Formula; Space group; Case; Theory; Remark; Result; measured
Ni3Co3Fe2; Pmc21, orthorhombic; -; LDA; doubtful: it includes the strain energy of another functional's geometry; formation enthalpy -0.02 eV per atom; -
NaLiGa2Se4; C2221; +1.5% uniaxial strain along [010], other dimensions held; r2SCAN+D3(BJ)-ATM; -; directionally averaged hole effective mass (harmonic mean) 0.770 m₀; -
GeSi5; I-4m2; at 4 GPa; GFN1-xTB (tight binding); -; wavenumber of the lowest-lying optical phonon at the Brillouin zone centre (negative if imaginary) 87.86 1/cm; -
FeKBr4; P4/mmm, tetragonal; -; r²SCAN; doubtful; directionally averaged hole effective mass (harmonic mean) 1.038 m₀; -
wurtzite ZnS; P63mc; started as wurtzite; r²SCAN; -; "a 3.804 Å; cell length c 6.244 Å; crystallographic density Dx 4.135 g/cm^3; avg. NN distance rNN 2.333 Å; minimum distance from Zn to any other atom 2.333 Å"; a = 3.822, c = 6.26 Å (wurtzite, 300 K), density 4.09 g/cm³ (wurtzite 2H, X-ray density)
wurtzite AlP; -; +1% (0001) biaxial strain; GFN1-xTB (tight binding); -; average volume per atom 21.8 Å3/atom; -
W2S3Se; P3m1, trigonal; -; GFN1-xTB (tight binding); -; average volume per atom 17.4 Å3/atom; -
cubic FeVSb; -; -; r²SCAN; -; "modulus of rigidity (Hill average) 68.65 GPa; Hill-averaged Young's modulus 182.1 GPa; elastic stiffness c11 312.7 GPa; elastic stiffness c12 105.8 GPa; elastic stiffness c44 51.87 GPa"; -
MoP; P63/mmc, hexagonal; initially P63/mmc; GGA-PBEsol; -; average volume per atom 14.1 Å3/atom; MoP (P-6m2): volume 14.35 Å³/atom (diffraction)
PtCoGeSi; Pmn21, orthorhombic; -; SevenNet-0 (machine-learned potential); -; "modulus of rigidity (Hill average) 33.05 GPa; Hill-averaged Young's modulus 92.25 GPa; νH 0.396; longitudinal sound speed in the polycrystalline material 4.302 km s⁻¹; aggregate shear-wave velocity VS 1.787 km s⁻¹; θD^el 248.4 K"; -
V3B4; Immm, orthorhombic; -1.6% (001) biaxial strain; GGA-PBEsol; -; "distance from B to its farthest first-shell neighbor 1.737 Å; strain along the (001) plane normal 0.618 %"; -
MnP-type PtGe; Pnma; -0.8% biaxial strain in the (001) plane; r²SCAN; -; "a 5.730 Å; b-axis length 3.688 Å; cell length c 6.170 Å; crystallographic density Dx 13.64 g/cm^3; avg. NN distance rNN 2.481 Å; shortest center-to-vertex distance in the Ge coordination polyhedron 2.481 Å"; PtGe (Pnma): a = 5.732, b = 3.701, c = 6.088 Å (diffraction, on the paper's own axes)